DFT results

With PBEsol, we obtain for CoAuCu [P3m1] (+1% biaxial strain in the (11-20) plane) a calculated band gap of 0.0 eV.
With PBEsol, we obtain for LaNiRuSi2 [I-4m2] (on the lattice of LaNiRuGe2) a lowest optical phonon at the zone centre (negative if imaginary) of 121.3 cm⁻¹, a resistivity from phonons at 300 K (in the basal plane) of 32.03 μΩ cm, a resistivity from phonons at 300 K (along c) of 15.85 μΩ cm, an electron-phonon coupling constant λ of 0.307 and an electrons' mean free path at 300 K of 6.729 nm.
With PBEsol, we obtain for Zn2HgSeTe2 [Cm] a lowest optical phonon at the zone centre (negative if imaginary) of 31.22 cm⁻¹.
With r²SCAN, we obtain for Ta2RhNiCu2Al2 [P-4m2] a resistivity at 300 K of 49 μΩ cm.
Calculations on Pd4Al3 [Immm] with PBEsol yield a lowest optical phonon at the zone centre (negative if imaginary) of 50.07 cm⁻¹.
Calculations on Ta4RuCo [I422] with optB88-vdW yield a density of states within about 0.2 eV of the Fermi level of 0.959 states/eV per atom.
Calculations on CdZnS2 [P3m1] with PBEsol (remark: without LO-TO splitting) yield a highest zone-center phonon of 325 cm-1.
Experiment gives unstrained AgInSe2 (chalcopyrite, I-42d) a band gap of 1.24 eV (300 K). With HSE06, we obtain for chalcopyrite AgInSe2 (+0.5% biaxial strain in the (110) plane) a calculated band gap of 1.0 eV.
Calculations on CaZn3Te4 [Pm] with r²SCAN yield a volume of 32 Å³/atom.
Calculations on AuZnGa [P-62m] with HSE06 (remark: doubtful: it includes the strain energy of another functional's geometry) yield a formation energy of -0.2 eV/atom.
Calculations on Lu3CuO6 [P-1] with LDA yield an electron effective mass of 1.70 m_e.
With r2SCAN+rVV10, we obtain for Hf2CrIn [P4/mmm] (+2.4% uniaxial strain along [100], other dimensions held) a calculated band gap of 0.0 eV.
Calculations on RbKZnO2 [I4mm] with r²SCAN yield a calculated smallest direct gap of 2.394 eV.
Measurements on V2AlC (P63/mmc) find a bulk modulus of 201 GPa (powder, synchrotron X-ray diffraction in diamond-anvil cell). Calculations on V2AlC [R-3m] with PBEsol yield a bulk modulus of 174 GPa.
With PBEsol, we obtain for Y2CuGa [Fm-3m] a density of states within about 0.2 eV of the Fermi level of 0.820 states/eV per atom, a mean Fermi velocity of 2.322 10⁵ m/s, a shear modulus (Hill average) of 36.36 GPa, a Young's modulus (Hill average) of 93.91 GPa, an elastic constant C11 of 112.5 GPa and an elastic constant C12 of 56.17 GPa.
With HSE06, we obtain for MgZn3Te4 [P3m1] a formation energy of -0.7 eV/atom.